First-principles data

Measurements on Bi2S3 (Pnma) find an electron mass of 0.76 m_e (polycrystal, 3.4e+19 carriers per cm³, 295 K).
Q: What does LDA give for bismuthinite (bismuth(III) sulfide) (-1.5% biaxial strain parallel to (100)) (remark: doubtful)?
A: The electron effective mass is 0.38 mₑ.

Q: What does TPSS give for Ba2 O9 Sr1 Ti3 (space group No. 8)?
A: The electron effective mass is 0.81 mₑ.

Q: What does LAK give for I5 In4 Na1 (space group No. 166)?
A: The electron effective mass is 0.44 mₑ.

Q: What does r2SCAN+rVV10 give for Ag2 Cl6 Na1 Sc1 (space group No. 146) (at p = 6 GPa) (remark: doubtful)?
A: The electron effective mass is 2.55 mₑ.

Q: What does PBEsol give for ZrPd2O6 (space group P-31m) (remark: doubtful)?
A: The electron effective mass is 0.80 mₑ.

Task: estimate the PBEsol result for Li10 O9 Zn4 (space group No. 137) (ε_biax = +1.5% in the (001) plane, all other strains zero).
Answer: electron effective mass 0.49 mₑ

Task: estimate the SCAN result for As1 Cs1 O4 Rb2 (space group No. 121).
Answer: electron effective mass 0.42 mₑ

Q: What does rVV10 give for C4 O2 Se4 (space group No. 14) (ε_biax = +1.5% in the (010) plane, all other strains zero)?
A: The electron effective mass is 1.88 mₑ.

Task: estimate the LDA result for Br2 Cl2 In2 Pb1 (space group No. 12) (+2.4% biaxial strain parallel to (001)).
Answer: electron effective mass 0.50 mₑ

Task: estimate the HSE06 result for Mo1 N4 Na2 Si1 (space group No. 82) (ε_biax = +4.5% in the (001) plane, all other strains zero).
Answer: electron effective mass 1.18 mₑ

Q: What does WC give for La1 N2 O1 Ta1 (space group No. 99)?
A: The electron effective mass is 0.17 mₑ.

Task: estimate the HSE06 result for C₈H₄Cr₂O₈P₂ (space group No. 64).
Answer: electron effective mass 8.09 mₑ

Q: What does r2SCAN+D3(BJ) give for hafnium trisulfide (space group No. 11) (uniaxially strained by +1.5% along [100])?
A: The electron effective mass is 0.65 mₑ.

Q: What does r2SCAN+D3(BJ) give for ordered Hf₀.₅Zr₀.₅Se₀.₅S₂.₅ (space group No. 6) (remark: doubtful)?
A: The electron effective mass is 0.69 mₑ.

Q: What does HSE06 give for SiSe2 (space group C2221) (remark: doubtful)?
A: The electron effective mass is 1.00 mₑ.

Task: estimate the PBEsol result for As3 Sb1 Te6 (space group No. 11) (+2.4% biaxial strain parallel to (001)) (remark: doubtful: it relaxed to a cell whose proportions differ from the given one's by over 8%).
Answer: electron effective mass 0.11 mₑ